First-principles data

When Ag₃Al₅ (space group Amm2, no. 38) is calculated with r²SCAN, the density of states within about 0.2 eV of the Fermi level is 0.307 states/eV per atom.
When SrHfO₃ (space group Cmcm, no. 63) (on the lattice of SrPtO3) is calculated with DD-r2SCANH, the computed smallest direct gap is 5.857 eV. When SrHfO3 (Pnma) is measured, the band gap is 6.1 eV (film, spectroscopic ellipsometry).
When Nb₃Ir (space group Pm3̄n, no. 223) (-0.5% biaxial strain in the (001) plane) is calculated with HSE (remark: without LO-TO splitting), the highest zone-center phonon is 336 cm-1.
We ran TM on Ir₂TiAl₄ (space group R3̄m, no. 166) and found that its density of states within about 0.2 eV of the Fermi level is 0.334 states/eV per atom.
We ran HSE on Ti2WMoC4 (space group P2/m) (remark: doubtful: it includes the strain energy of another functional's geometry) and found that its formation energy is -0.53 eV/atom.
We ran GGA-PBEsol on W₂Al (space group I4/mmm, no. 139) and found that its bulk modulus is 226 GPa.
When Mg₂SnGeO₆ (space group C2/m, no. 12) is calculated with GGA-PBEsol, the static dielectric constant is 19.4.
We ran HSE on RuRh₂In (space group Fm3̄m, no. 225) (remark: doubtful: the cell is unstable against strain in DFT) and found that its bulk modulus is 184 GPa.
We ran GGA-PBEsol on KPt₂As₂ (space group I4/mmm, no. 139) and found that its lowest optical phonon at the zone centre (negative if imaginary) is -49.81 cm⁻¹.
When Na2GeBrCl3 (space group Amm2) is calculated with r²SCAN (remark: doubtful: the cell and its end members may not have kept one structure), the energy of mixing from Na2GeBr4 and Na2GeCl4 in the Cmmm structure is -5.862 meV/atom.
When MgZrAg (space group P4/nmm) is calculated with r2SCAN+SOC, the formation energy is -0.14 eV/atom.
When LaTiNi₂Zn (space group I4̄m2, no. 119) is calculated with GGA-PBEsol, the elastic constant C33 is 145.1 GPa, the elastic constant C44 is 8.40 GPa, the Poisson's ratio (Hill average) is 0.431, the longitudinal speed of sound in a polycrystal is 4.189 km/s, the transverse speed of sound in a polycrystal is 1.457 km/s and the elastic Debye temperature is 192.5 K.
When NaLiNb₂O₆ (space group R3, no. 146) is calculated with r2SCAN+D3(BJ)-ATM, the volume is 11.8 Å³/atom.
We ran r²SCAN on NbTaRu₄ (space group Amm2, no. 38) (remark: doubtful: the cell and its end members may not have kept one structure) and found that its energy of mixing from NbTa5 and NbRu5 in the Cmmm structure is -86.94 meV/atom.
When ScAlN2 (space group R-3m) (+6.75% shear strain between [1-100] and [11-20]) is calculated with DD-r2SCANH, the computed smallest direct gap is 3.718 eV.
We ran LDA on AsSeCl (space group C2/m, no. 12) (at 2 GPa) and found that its volume is 21.9 Å³/atom.
We ran LDA on Ca₂Rh (space group Fm3̄m, no. 225) and found that its formation energy is -0.24 eV/atom.
When SrCo2Pb2 (space group I4/mmm) is calculated with GGA-PBEsol, the density of states within about 0.2 eV of the Fermi level is 0.718 states/eV per atom, the shear modulus (Hill average) is 23.83 GPa, the Young's modulus (Hill average) is 64.12 GPa, the elastic constant C11 is 98.19 GPa, the elastic constant C12 is 46.84 GPa and the elastic constant C13 is 59.33 GPa.
When Al₆AsSb₅ (space group Pmm2, no. 25) is calculated with r²SCAN, the electron effective mass is 0.24 m_e.
We ran GGA-PBEsol on CdSiN₂ (space group I4̄2d, no. 122) (at 5 GPa) and found that its static dielectric constant is 10.7.
When CsPdO₆Br (space group P312, no. 149) is calculated with r²SCAN (remark: doubtful), the hole mass (harmonic mean over directions) is 5.690 m_e.
We ran vdW-DF3-opt2 on In₂Ga₄PBi₅ (space group P3m1, no. 156) and found that its computed band gap is 0.00 eV.
We ran optB88-vdW+U on PdFeOTe (space group P4/nmm, no. 129) (-0.5% uniaxial strain along [110]) and found that its magnetic moment is 1.03 μB/atom.
We ran GGA-PBEsol on NbPd2 (space group Fmmm) and found that its density of states within about 0.4 eV of the Fermi level is 0.669 states/eV per atom.